DFT results

At the r²SCAN level, BiSbF6 (space group No. 38) (remark: doubtful: the cell and its end members may not have kept one structure) shows a ΔH_mix relative to BiF3 (Cmcm) and SbF3 (Cmcm) of 10.62 meV per atom.
At the GAM level, CuGa3As2Te2 (space group No. 115) (+1% isotropic strain within the (110) plane) (remark: without LO-TO splitting) shows a top zone-centre optical mode of 233 1/cm.
According to PBEsol, InGaB2N4 (space group I-42m) has an ε(0) of 13.6.
According to DD-PBE0, BaBi2Al2O7 (space group No. 155) (-1.5% isotropic strain within the (0001) plane) has a calculated direct band gap of 5.867 eV.
According to PBEsol, BiCuHfS4 (space group Imma) has a modulus of rigidity (Hill average) of 32.19 GPa, a Hill Young's modulus E_H of 84.64 GPa, an isotropic Poisson ratio (VRH) of 0.315, a polycrystalline longitudinal elastic wave velocity v_l of 4.307 km/s and an aggregate shear-wave velocity V_S of 2.241 km/s.
At the HSE06 level, MgCrO4 (space group No. 14) shows a calculated band gap of 4.39 eV.
At the r2SCAN+rVV10 level, ordered Ga0.6Al0.4P0.6Sb0.4 (space group No. 160) shows a heat of formation of -0.36 eV atom⁻¹.
At the r2SCAN+D3(BJ) level, NaAlH4 (space group Cmcm) (on the lattice of NaGaH4) (remark: without LO-TO splitting) shows a top zone-centre optical mode of 1887 1/cm. In the lab, unstrained NaAlH4 (I41/a) shows a highest zone-centre phonon of 1762 cm⁻¹ (Raman).
According to BEEF-vdW, CdMg3O4 (space group Cmmm) has an average electron effective mass of 0.28 mₑ.
At the PBEsol level, Hf3ZrN4Se2 (space group Cm) shows a cell volume per atom of 14.8 Å^3/atom.
According to r²SCAN, In4NAs3 (space group No. 38) (-1.5% isotropic strain within the (001) plane) (remark: without LO-TO splitting) has a top zone-centre optical mode of 441 1/cm.
At the r²SCAN level, Cu2GaBSe4 (space group No. 82) shows a lowest zone-centre optic mode frequency (negative when imaginary) of 68.32 1/cm.
According to r²SCAN, ordered Cd0.25Zn0.75O (space group No. 115) has a density of 6.047 g/cm3, an avg. NN distance r_NN of 2.003 angstrom, a unit cell dimension a of 3.290 angstrom, a c of 9.453 angstrom and an average distance from the O site to its 4 nearest neighbors of 2.029 angstrom.
At the HSE06 level, CeMnGe (space group No. 129) shows a calculated band gap of 0.00 eV.
At the HSE06 level, SrLaIr (space group No. 156) shows a calculated band gap of 0.00 eV.
According to PBEsol, ordered Hf0.25Zr0.75O2 (space group No. 121) has a heat of formation of -3.57 eV atom⁻¹.
According to MACE-MPA-0 (machine-learned potential), CsCl3 (space group No. 166) has a bulk modulus B of 11 GPa.
At the HSE06 level, HfAl2Mn3 (space group P4/mmm) (+5.4% shear strain between [100] and [001]) shows a lowest zone-centre optic mode frequency (negative when imaginary) of 101.4 1/cm.
According to MACE-MPA-0 (machine-learned potential), PdAgSn4 (space group No. 123) has a heat of formation of -0.18 eV atom⁻¹.
According to HSE06, Fe3MgSn2 (space group No. 191) (remark: doubtful) has a cell volume per atom of 19.1 Å^3/atom.
According to r²SCAN, ordered Ga0.5Al0.5BN2 (space group No. 160) (-0.5% isotropic strain within the (0001) plane) has a lowest zone-centre optic mode frequency (negative when imaginary) of 136.0 1/cm, a lattice thermal conductivity at 300 K, averaged over x, y and z of 27.01 W/mK, a κ_lat ⊥ c at 300 K of 31.37 W/mK and a directionally averaged lattice thermal conductivity at 300 K without isotope scattering of 27.86 W/mK.
At the HSE06 level, VTe2 (space group P-6m2) (+2% biaxial strain in the (0001) plane) shows a calculated band gap of 0.00 eV.
According to r²SCAN, CaMn2NAs (space group No. 63) (remark: without LO-TO splitting) has a top zone-centre optical mode of 743 1/cm.
According to HISS+SOC, Mg4RhAg (space group No. 123) (at 1.5 GPa) has a density of states within about 0.2 eV of the Fermi energy of 0.214 states/eV per atom.